Task: estimate the r2SCAN result for orthorhombic ScCoSi (space group Pnma).
Answer: largest atomic moment 0.59 μB, magnetisation 0.00 T, size of the spin polarisation at Fermi level 0.0 % and lead of parallel spins over the best other order -6 meV per magnetic atom

Q: What does r2SCAN+rVV10 give for hexagonal CsZrI3 (space group P6_3/mmc)?
A: The largest atomic moment is 0.62 μB, the magnetisation is 0.00 T, the size of the spin polarisation at Fermi level is 0.0 % and the lead of parallel spins over the best other order is -9 meV per magnetic atom.

Q: What does r2SCAN give for tetragonal Ni3Zn2 (space group I4/mmm)?
A: The largest atomic moment is 0.28 μB, the magnetisation is 0.00 T, the size of the spin polarisation at Fermi level is 0.0 % and the lead of parallel spins over the best other order is -0.8 meV per magnetic atom.

Task: estimate the r2SCAN+rVV10 result for hexagonal Ti2Ga (space group P6_3/mmc) (remark: the magnetic order is undecided).
Answer: largest atomic moment 0.32 μB, magnetisation 0.15 T, size of the spin polarisation at Fermi level 18 % and lead of parallel spins over the best other order 0.0 meV per magnetic atom

Q: What does r2SCAN+U give for NaBaCo2O4 (space group I-4)?
A: The largest atomic moment is 2.79 μB and the magnetisation is 0.10 T.

Q: What does r2SCAN give for gamma-titanium monoaluminide (remark: the magnetic order is undecided)?
A: The largest atomic moment is 0.41 μB, the magnetisation is 0.00 T, the size of the spin polarisation at Fermi level is 0.0 % and the lead of parallel spins over the best other order is -2 meV per magnetic atom.

Q: What does r2SCAN give for ThCr2Si2-type SmCo2P2 (remark: 4f moments left out; the magnetic order is undecided)?
A: The largest atomic moment is 0.91 μB, the magnetisation is 0.29 T, the size of the spin polarisation at Fermi level is 0.0 % and the lead of parallel spins over the best other order is 0.0 meV per magnetic atom.

Q: What does PBE give for hexagonal ThFe3Co2 (space group P6/mmm)?
A: The largest atomic moment is 2.43 μB, the magnetisation is 1.22 T, the size of the spin polarisation at Fermi level is 69 % and the lead of parallel spins over the best other order is 32 meV per magnetic atom.

As measured, BaMn2P2 (I4/mmm) has an ordered moment of 4.2 μB (for Mn, give or take 0.1, at a low temperature).
Q: What does r2SCAN+rVV10 give for tetragonal BaMn2P2 (space group I4/mmm)?
A: The largest atomic moment is 3.66 μB, the magnetisation is 0.00 T and the lead of parallel spins over the best other order is -504 meV per magnetic atom.

Q: What does r2SCAN give for tetragonal Ti4Mo3Zn (space group P4mm) (remark: the magnetic order is undecided)?
A: The largest atomic moment is 0.47 μB, the magnetisation is 0.11 T, the size of the spin polarisation at Fermi level is 12 % and the lead of parallel spins over the best other order is -0.1 meV per magnetic atom.

Task: estimate the r2SCAN+rVV10 result for MnPtO3 (space group R3c).
Answer: largest atomic moment 3.88 μB, magnetisation 0.00 T and lead of parallel spins over the best other order -58 meV per magnetic atom

Task: estimate the r2SCAN result for LaBeB (space group P-6m2).
Answer: largest atomic moment 0.15 μB, magnetisation 0.04 T, size of the spin polarisation at Fermi level 47 % and lead of parallel spins over the best other order 27 meV per magnetic atom

Q: What does r2SCAN give for cubic ordered Fe3Ge0.5Si0.5 (space group Fm-3m)?
A: The largest atomic moment is 2.69 μB, the magnetisation is 1.87 T, the size of the spin polarisation at Fermi level is 5 % and the lead of parallel spins over the best other order is 146 meV per magnetic atom.

Q: What does r2SCAN+U give for monoclinic Li2NiCrO4 (space group P2/m)?
A: The largest atomic moment is 2.11 μB, the magnetisation is 0.68 T, the size of the spin polarisation at Fermi level is 100 % and the lead of parallel spins over the best other order is 7 meV per magnetic atom.

Q: What does r2SCAN give for orthorhombic Mo2CoB4 (space group Immm)?
A: The largest atomic moment is 1.76 μB, the magnetisation is 0.00 T, the size of the spin polarisation at Fermi level is 0.0 % and the lead of parallel spins over the best other order is -159 meV per magnetic atom.

Task: estimate the r2SCAN result for tetragonal MgTiH4 (space group P4/mmm).
Answer: largest atomic moment 0.82 μB, magnetisation 0.00 T, size of the spin polarisation at Fermi level 0.0 % and lead of parallel spins over the best other order -111 meV per magnetic atom